Cs2NaFeCl6 double perovskite (Fm-3m): theory against experiment

Band gap. Measurements give 2.48 eV (cubic ordered double perovskite, single crystal, 90 K, optical absorption). Calculations give 2.68 eV with B1WC, 1.66 eV with DFT (r2SCAN), 1.67 eV with r2SCAN+rVV10, 3.11 eV with hybrid DFT (HSE06), 1.05 eV with revTPSS, 0.66 eV with DFT (PBEsol), 0.53 eV with DFT (LDA), 0.87 eV with DFT (PBE), 1.62 eV with mBEEF, 3.89 eV with HISS, 1.87 eV with PBEsol+U and 0.67 eV with PBEsol+SOC.

Highest zone-center phonon (calculated without LO-TO splitting). Measurements give 299.7 cm⁻¹ (single crystal, 110 K, polarised Raman scattering). Calculations give 287.4 cm⁻¹ with DFT (r2SCAN), 254 cm⁻¹ with MACE-MPA-0 (machine-learned potential), 284.5 cm⁻¹ with DFT (PBEsol) and 286.5 cm⁻¹ with hybrid DFT (HSE06).

Volume. In the lab it is 27.64 Å³/atom (300 K, diffraction). Calculations give 27.82 Å³/atom with DFT (r2SCAN), 28.56 Å³/atom with SevenNet-0 (machine-learned potential), 28.5 Å³/atom with hybrid DFT (HSE06), 29.04 Å³/atom with MACE-MPA-0 (machine-learned potential), 27 Å³/atom with DFT (PBEsol), 27.01 Å³/atom with B1WC, 29.16 Å³/atom with DFT (PBE) and 28.71 Å³/atom with mBEEF.